Calculated properties

We ran PBEsol on ordered Hf₀.₅Zr₀.₅SiO₄ (P4̄m2) (remark: without LO-TO splitting) and found that its maximum zone-center phonon frequency (no LO-TO splitting) is 867 cm-1. When Hf0.5Zr0.5SiO4 (alloy, I41/amd) is measured, the highest zone-centre phonon is 1014 cm⁻¹ (Raman spectroscopy). When a sheet of ZrTe2 is calculated with PBEsol (remark: without LO-TO splitting), the maximum zone-center phonon frequency (no LO-TO splitting) is 215 cm-1. We ran SevenNet-0 (machine-learned potential) on BiAuAgK₄Sb (Cm) (remark: without LO-TO splitting) and found that its maximum zone-center phonon frequency (no LO-TO splitting) is 170 cm-1. When ordered Sc₀.₅In₀.₅N (P4/mmm) is calculated with GW (G0W0 from PBE), the theoretical lowest direct bandgap is 1.174 eV. When AgSbSe₂ (P3m1) is calculated with PBEsol, the cell volume per atom is 28.8 A^3/atom. We ran PW91 on hcp Pt (P63/mmc) and found that its theoretical electronic band gap is 0.00 eV. As measured, Pt (Fm-3m) has a band gap of 0 eV (a metal, no gap). We ran PBE on a two-dimensional crystal of BiSbSe₃ (isotropic in-plane strain of +3%) and found that its strain-induced change in total energy is 12.79 meV/atom and its avg. in-plane σ2D (tension > 0) is 2.284 N/m. When InAgCs₂F₆ (Fm3̄m) (in the Cs₂NaInF₆ lattice) is calculated with MACE-MPA-0 (machine-learned potential), the longitudinal wave speed cL in a polycrystal is 3.759 km/s, the polycrystalline transverse sound velocity is 1.701 km/s and the Debye characteristic temperature from elastic data is 215.6 K. When ordered Hf₀.₅Zr₀.₅N (P4/mmm) (+2% [100] uniaxial strain) is calculated with rev-vdW-DF2, the D(E) averaged from about 0.2 eV below to about 0.2 eV above EF is 0.310 states/eV per atom, the mean magnitude of the group velocity on the Fermi surface is 10.05 10⁵ m/s, the strain-induced change in total energy is 4.939 meV/atom and the uniaxial tensile stress (negative in compression) is 6.658 GPa. We ran LDA on TiYO3 (P3m1) (at 20 GPa) and found that its magnetic moment per atom is 0.15 μ_B/atom. Measurements on TiYO3 (phase not stated) at ambient pressure find a saturation moment per atom of 0.168 μB (4.2 K, b and c are easy axes, magnetization). When ordered Ge₀.₅Si₀.₅O₂ (Cmmm) (-1% isotropic strain within the (001) plane) is calculated with PBEsol, the cell volume per atom is 8.6 A^3/atom. When Zn₂BaB₂ (I4/mmm) is calculated with MS2, the D(E) averaged from about 0.2 eV below to about 0.2 eV above EF is 0.405 states/eV per atom. We ran PBEsol on NbVC₂ (P4/mmm) (in the TaNbC₂ lattice) and found that its Debye characteristic temperature from elastic data is 770.6 K. We ran MACE-MPA-0 (machine-learned potential) on Ba4PbHf5O15 (P4/mmm) (remark: without LO-TO splitting) and found that its maximum zone-center phonon frequency (no LO-TO splitting) is 740 cm-1. We ran vdW-DF on Pt₈MoHf (P1̄) (-1.2% [001] uniaxial strain) and found that its D(E) averaged from about 0.2 eV below to about 0.2 eV above EF is 1.075 states/eV per atom, its strain-induced change in total energy is 1.654 meV/atom and its uniaxial tensile stress (negative in compression) is -2.785 GPa. We ran r2SCAN on Sb (Cmmm) and found that its D(E) averaged from about 0.4 eV below to about 0.4 eV above EF is 0.501 states/eV per atom and its total energy with respect to the I41/amd structure is -115.5 meV/atom.